First-principles data

Task: estimate the TM result for the (1 1 0) surface plane of cubic RhPdNiAl (F-43m) (4.2 Å thin film).
Answer: computed energy gap 0.00 eV

Task: estimate the HSE06 result for the (0 0 1) surface plane of cubic Zr4CuSe4S4 (F-43m) (15.6 Å thin film).
Answer: computed energy gap 0.00 eV

Q: What does PBEsol give for monoclinic Cu2CdGeSe3S (Cm)?
A: The computed energy gap is 0.00 eV.

Q: What does HSE06 give for the (11-20) surface of BaNiGa2 (R-3m) (4.1 Å film)?
A: The computed energy gap is 0.00 eV.

Q: What does r2SCAN+D4 give for MgCd2Hg2S5 (I-4m2)?
A: The computed energy gap is 1.16 eV.

Q: What does HSE06 give for Mo4CP (I422)?
A: The computed energy gap is 0.00 eV.

Task: estimate the HSE06 result for orthorhombic NiPt3Ge2 (Pmc21).
Answer: computed energy gap 0.00 eV

Q: What does PBEsol give for the (1 0 0) surface plane of orthorhombic Sr2Pd2Ga (Fdd2) (5.1 Å thin film)?
A: The computed energy gap is 0.00 eV.

Q: What does HSE06 give for the (1 0 0) surface plane of orthorhombic CsCNSe (Pnma) (8.1 Å thin film)?
A: The computed energy gap is 4.64 eV.

Q: What does HSE06 give for the (11-20) surface plane of rhombohedral CsLaTe2 (R3m) (7.0 Å thin film)?
A: The computed energy gap is 1.97 eV.

Task: estimate the WC result for Sr2GaTe4 (P21/m).
Answer: computed energy gap 0.00 eV

Task: estimate the HSE06 result for a thin (110)-oriented layer of ordered Zr0.5Ti0.5Pd (about 13 Å thick, orientation given in the ordered crystal's axes, with nickel in place of the outermost palladium).
Answer: computed energy gap 0.00 eV

Task: estimate the HSE06 result for the (1 0 0) surface plane of tetragonal Hf4Rh3Zn (I4/mmm) (9.2 Å thin film).
Answer: computed energy gap 0.00 eV

Q: What does GW (G₀W₀@HSE06) give for SrB2C2 (I4/mcm)?
A: The computed energy gap is 1.09 eV.

Task: estimate the r2SCAN result for an ultrathin sheet of monoclinic MoVPt2Se8 (P2) (2 monolayers) (remark: doubtful: the cells may differ in a second way, such as a distortion that only some of them made, so their differences needn't come from the stated change).
Answer: computed energy gap 0.34 eV

Q: What does PBEsol give for the (001) surface of Ca3Pd2As4 (C2/m) (16.1 Å film)?
A: The computed energy gap is 0.00 eV.

Q: What does HSE06 give for the (1 0 0) surface plane of tetragonal ZrIn3 (I4/mmm) (8.4 Å thin film)?
A: The computed energy gap is 0.00 eV.

Q: What does HSEsol give for the (10-10) surface plane of trigonal Li3CeBi2 (P-3m1) (12.1 Å thin film)?
A: The computed energy gap is 0.19 eV.

Task: estimate the r2SCAN result for the (11-20) surface plane of trigonal FeCo3Pd2 (P3m1) (3.9 Å thin film).
Answer: computed energy gap 0.00 eV

Q: What does HSE06 give for hexagonal Mg3Y3Pd2Au (P-62m)?
A: The computed energy gap is 0.00 eV.

Experiment gives Sb2SeTe2 (alloy, R-3m) a band gap of 0.24 eV (300 K, infrared transmission).
Q: What does SCAN0 give for monoclinic Sb2SeTe2 (P2/m)?
A: The computed energy gap is 0.85 eV.

Q: What does HSE06 give for a thin (0001)-oriented layer of Cu3Si (t ≈ 8 Å, outermost Cu atoms replaced with Au)?
A: The computed energy gap is 0.00 eV.

Q: What does HSE06 give for the (1 1 0) surface plane of orthorhombic Ag6ZnSn2 (Immm) (5.7 Å thin film)?
A: The computed energy gap is 0.00 eV.

Q: What does SG4 give for the (1 0 0) surface plane of tetragonal CaZrV2O8 (I-4m2) (7.0 Å thin film)?
A: The computed energy gap is 2.87 eV.